Simulation summary

1. CoO6Te2Zn [P2_1/c]: PBE0 mean atomic volume 12.2 Å3/atom
2. RuCo2Ni2Al5 [Cm]: DFT (r2SCAN) mean atomic volume 12.0 Å3/atom
3. ZrTa3Ga2 [Fmm2]: DFT (r2SCAN) mean atomic volume 17.5 Å3/atom
4. Ag2AlBa [R-3m]: DFT (r2SCAN) mean atomic volume 26.9 Å3/atom
5. LaMgRhSi2 [F222]: r2SCAN+SOC mean atomic volume 18.9 Å3/atom
6. GaInZn [P-1]: SOGGA11 mean atomic volume 21.2 Å3/atom
7. Ba4Bi4GaIn3 [P3m1]: PET-MAD-S 1.6 (machine-learned potential) mean atomic volume 36.7 Å3/atom
8. Ca5LaN4 [C2/m]: MACE-MPA-0 (machine-learned potential) mean atomic volume 20.2 Å3/atom
9. Au8CuSn2 [C2/m]: DFT (r2SCAN) mean atomic volume 18.7 Å3/atom
10. Al4BPSb4 [Cm]: DFT (r2SCAN) mean atomic volume 25.4 Å3/atom
11. GaAlPSb [Cm]: MACE-MPA-0 (machine-learned potential) mean atomic volume 25.0 Å3/atom
12. AlLaLu2O6 [Pmn2_1]: SevenNet-0 (machine-learned potential) mean atomic volume 13.2 Å3/atom
13. O3PSc [R3m]: WC mean atomic volume 14.1 Å3/atom
14. Ta2C [Pnma]: PET-OMat-S (machine-learned potential) mean atomic volume 13.9 Å3/atom [observed: Ta2C (P-3m1): volume = 13.77 Å³/atom (293 K, diffraction)]
15. AsCuMg [P3m1]: MACE-MPA-0 (machine-learned potential) mean atomic volume 18.0 Å3/atom [observed: AsCuMg (P4/nmm): volume = 16.31 Å³/atom (diffraction)]
16. Al12IrRh3 [Imm2]: SOGGA11 mean atomic volume 15.5 Å3/atom
17. Ag3Au3CuPd [C2]: PET-OMAD-S (machine-learned potential) mean atomic volume 15.8 Å3/atom
18. silver(II) oxide [P4_2/mmc]: DFT (r2SCAN) mean atomic volume 14.5 Å3/atom [observed: AgO (C2/c): volume = 13.31 Å³/atom (diffraction)]
19. Ga3In5Se4Te4 [Cm]: PET-MAD-S 1.6+D3(BJ) (machine-learned potential) mean atomic volume 29.4 Å3/atom
20. HgSnS [P3m1]: DFT (r2SCAN) mean atomic volume 27.4 Å3/atom
21. Sb3Se2S [P1]: rev-vdW-DF2 mean atomic volume 28.1 Å3/atom
22. Br2Cl4Rb2Ti [I4/mmm]: hybrid DFT (HSE06) mean atomic volume 30.8 Å3/atom
23. chalcopyrite cadmium silicon arsenide: PET-OMAD-S (machine-learned potential) mean atomic volume 23.7 Å3/atom
24. CuSr2 [I4/mcm]: DFT (r2SCAN) mean atomic volume 35.5 Å3/atom